Q: What does DFT-PBEsol give for CdSnO2 (space group P4/nmm)?
A: The theoretical minimum direct band gap is 1.279 eV.

Task: estimate the B3LYP result for tetragonal BaTiO3 (space group P4mm).
Answer: theoretical minimum direct band gap 3.914 eV
When it is measured, the smallest direct gap is 3.05 eV (298 K, optical absorption).

Task: estimate the DFT-PBEsol result for Pb$_3$Zr$_2$O$_7$ (space group I4/mmm).
Answer: theoretical minimum direct band gap 2.016 eV

Q: What does DFT-HSE06 give for GeBi$_4$Te$_7$ (space group P$\bar{3}$m1)?
A: The theoretical minimum direct band gap is 0.698 eV.
Experiment gives it a band gap of 0.17 eV (layered, alternating Bi2Te3 quintuple and GeBi2Te4 septuple layers, PbBi4Te7 type, single crystal, 23 K, ARPES).

Q: What does PBEsol0 give for Sn$_2$Ge$_2$SSe$_3$ (space group Pm)?
A: The theoretical minimum direct band gap is 1.979 eV.

Task: estimate the r2SCAN+rVV10 result for Pb$_2$TeSe (space group P4/mmm).
Answer: theoretical minimum direct band gap 0.324 eV
In the lab, PbSe0.5Te0.5 (alloy, Fm-3m) shows a band gap of 0.3 eV (300 K, optical gap).

Q: What does GW (G₀W₀@PBE) give for TiO2 (space group P42/nmc)?
A: The theoretical minimum direct band gap is 3.951 eV.
Experimentally, TiO2 (anatase, I41/amd) has a smallest direct gap of 3.5 eV.

Task: estimate the DFT-HSE06 result for InAl$_2$As$_2$Sb (space group Imm2) (uniaxial ε_[010] = +1.6%, ε$_⊥$ = 0).
Answer: theoretical minimum direct band gap 1.307 eV

Q: What does DFT-r2SCAN give for GeSi$_{11}$ (space group P$\bar{4}$m2) ((001)-plane biaxial strain: +3.6%) (remark: doubtful: the gap is so narrow that the bands may be crossed or inverted)?
A: The theoretical minimum direct band gap is 0.251 eV.

Q: What does PBEsol+D3(BJ)-ATM give for WMoS$_2$Se$_2$ (space group P$\bar{6}$m2)?
A: The theoretical minimum direct band gap is 1.292 eV.
In experiments on WMoS2Se2 (alloy, P63/mmc), the optical gap is 1.74 eV (nanostructure, UV-Vis absorbance).

Q: What does DFT-HSE06 give for Mg$_3$ZnO$_4$ (space group C2/m) ((001)-plane biaxial strain: -3.6%)?
A: The theoretical minimum direct band gap is 5.838 eV.

Q: What does GW (G₀W₀@PBE) give for cubic Na$_2$S?
A: The theoretical minimum direct band gap is 4.085 eV.